compound  symmetry  system  experimental value  functional  volume [Å³/atom]
trigonal titanium molybdenum nitride (TiMoN2)  P-3m1, No. 164  -  -  GGA-PBE  9.9
hexagonal Pt-Au-Zn compound Pt6Au5Zn  P-6m2, No. 187  (10-10)-plane biaxial strain: -1.6%  -  GGA-PBEsol  15.4
β-Mg3As2  P-3m1  -  Mg3As2 (Pn-3m): volume 22.70 Å³/atom (diffraction)  PBEsol+D3(BJ)  20.1
monoclinic ZrMo3Se3Te5  Pm, No. 6  (001)-plane biaxial strain: +0.75%  -  PBE+D3(BJ)  23.3
trigonal Al5BN6  P3m1, No. 156  -  -  r²SCAN  9.7
monoclinic indium lithium oxide (InLiO)  C2/m, No. 12  -  -  PET-OMat-S (machine-learned potential)  16.8
CsYSn2O6  I-42m  -  -  MACE-MPA-0 (machine-learned potential)  14.0
PbGe  F-43m  -  -  r²SCAN+rVV10  31.8
tetragonal Pt-Fe compound PtFe  P4/mmm, No. 123  -  -  PET-OMat-S (machine-learned potential)  13.8
In5GaTe2Se4  P3m1  +1.2% biaxial strain in the (0001) plane  -  PBE+D3(BJ)  30.7
half-Heusler ScNiSb  F-43m, No. 216  -  -  MACE-MPA-0 (machine-learned potential)  19.0
Co3NiSi4  R3  +2.4% uniaxial strain along [0001]  -  GFN1-xTB (tight binding)  11.8